RhMn (space group P4/mmm)
functional: LDA
remark: not the ground state
V/N: 12 Å3/atom
expt.: volume 13.75 Å³/atom (diffraction)

TiSiC2 (space group P63mc)
functional: SevenNet-0 (machine-learned potential)
V/N: 12 Å3/atom

Ga4SbAs2P (space group P-42m), (001)-plane biaxial strain: +1%
functional: GGA-PBE
V/N: 25 Å3/atom

CdZn2Te3 (space group P63mc)
functional: GGA-PBEsol
V/N: 30 Å3/atom

CrWN2 (space group R-3m)
functional: PET-OMat-S (machine-learned potential)
remark: not the ground state
V/N: 9 Å3/atom

W2SSe3 (space group P3m1), (0001)-plane biaxial strain: +1.5%
functional: LDA
V/N: 19 Å3/atom

ZrMoN2 (space group P-6m2)
functional: PET-OMat-S (machine-learned potential)
V/N: 11 Å3/atom

HfTaNb2N4 (space group P2/m), under 10 GPa
functional: r²SCAN
V/N: 11 Å3/atom

HfSi5N8 (space group R-3m)
functional: PET-OMat-S (machine-learned potential)
V/N: 9 Å3/atom

antifluorite Mg2Sn (space group Fm-3m)
functional: MS2
V/N: 26 Å3/atom
expt.: volume 25.80 Å³/atom (diffraction)

Fe9Pt2Pd (space group P4/mmm), (100)-plane biaxial strain: +3%
functional: GGA-PBE
V/N: 13 Å3/atom

LaCu2 (space group P6/mmm)
functional: PW91
V/N: 21 Å3/atom
expt.: volume 20.81 Å³/atom (diffraction)

BaGa2H2 (space group P-3m1), uniaxial strain ∥ [0001]: +1.5%
functional: vdW-DF-cx
V/N: 17 Å3/atom
expt.: unstrained BaGa2H2 (P-3m1): volume 17.40 Å³/atom (diffraction)

MnZnGeO4 (space group Pnma)
functional: PBE+U
V/N: 12 Å3/atom

PtGe3Se3Te (space group P4/mmm), uniaxial strain ∥ [110]: +1%
functional: GGA-PBEsol
V/N: 21 Å3/atom

Sb2Te3 (space group R-3m), (0001)-plane biaxial strain: -2%
functional: PET-MAD-S 1.6+D3(BJ) (machine-learned potential)
V/N: 32 Å3/atom
expt.: unstrained Sb2Te3 (R-3m): volume 31.24 Å³/atom (diffraction)